Q: What does mBEEF give for N substituting for P (next to 1 Ga and 3 In) in In4GaP2As3 (space group P1) (1 in 6)?
A: The calculated ε(lowest unoccupied) − ε(highest occupied) is 0.023 eV.

Task: estimate the optB88-vdW result for the (010) surface of HfTiSi (space group Pnma) (9.1 Å film).
Answer: calculated electronic band gap 0.00 eV

Task: estimate the r2SCAN meta-GGA result for the (100) surface of Mg5LaY2 (space group I4/mmm) (5.3 Å film).
Answer: surface formation energy 0.93 J m-2

Task: estimate the HSEsol result for CuGa2AsTe2 (space group F222).
Answer: calculated electronic band gap 0.78 eV

Task: estimate the r2SCAN meta-GGA result for Ru substituting for Co in La3CoBi (space group R-3m) (1 in 7).
Answer: lattice parameter a 7.547 Å, c 9.239 Å, mean distance between the dopant and its 6 nearest neighbours 2.726 Å and change in average atomic volume 1.202 %

Q: What does SOGGA give for the (010) surface of Ti2TaNb3 (space group P-1) (10.7 Å film)?
A: The E_vac − E_F is 3.69 eV.

Task: estimate the r2SCAN meta-GGA result for a neutral As vacancy (site 2 of 4) in In3Ga2AlAs6 (space group Pmm2) (24-atom cell).
Answer: mean outward NN displacement Δr around the defect -0.103 Å and maximum displacement of a host atom from its unrelaxed position 0.544 Å

Q: What does DFT (PBEsol) give for rubidium magnesium antimonide (RbMgSb) (space group P4/nmm, no. 129)?
A: The lowest ω_opt(Γ) (< 0 if imaginary) is 62.31 cm^-1.

Task: estimate the r2SCAN meta-GGA result for intermetallic Sc6Ru3Ir2 (space group Immm, no. 71).
Answer: formation energy per atom -0.73 eV per atom

Q: What does HSE06 hybrid DFT give for the (110) surface of NaCaCoH6 (space group F-43m) (9.8 Å film)?
A: The calculated electronic band gap is 4.31 eV.

Q: What does SevenNet-0 (machine-learned potential) give for intermetallic CoAuSn4 (space group R-3m, no. 166)?
A: The lowest ω_opt(Γ) (< 0 if imaginary) is 40.98 cm^-1.

Task: estimate the r²SCAN+rVV10 result for Ag on the Zn site (Ag_Zn) (site 2 of 3) in intermetallic Sr2AuZn4Sn3 (space group C222, no. 21) (1 in every 12 substituted).
Answer: electronic density of states near the Fermi level (within about 0.4 eV) 0.314 states/eV per atom

Task: estimate the HSE06 hybrid DFT result for the (11-20) surface plane of barium platinum silicide (Ba2PtSi) (space group R3m, no. 160) (t_film = 6.5 Å).
Answer: electronic density of states near the Fermi level (within about 0.2 eV) 0.846 states/eV per atom

Task: estimate the r²SCAN+SOC result for the intermetallic LaCu2GaSn (100) surface (space group P4/nmm, no. 129) (t_film = 4.4 Å).
Answer: electronic density of states near the Fermi level (within about 0.2 eV) 0.812 states/eV per atom

Q: What does TM give for Sn on the Cu site (Sn_Cu) in 3R β-CuCNS (1 in every 8 substituted)?
A: The calculated max. energy gap near E_F is 1.354 eV and the calculated ε(lowest unoccupied) − ε(highest occupied) is 0.000 eV.
As measured, undoped CuCNS (beta, hexagonal (rhombohedral), R3m) has a band gap of 3.6 eV (powder, UV-visible absorption).

Q: What does r²SCAN+D3(BJ)-ATM give for a neutral Ge antisite on the As site (Ge_As) (site 4 of 4) in a sheet of GeAs2 (48-atom simulation cell)?
A: The calculated max. energy gap near E_F is 0.646 eV and the calculated ε(lowest unoccupied) − ε(highest occupied) is 0.386 eV.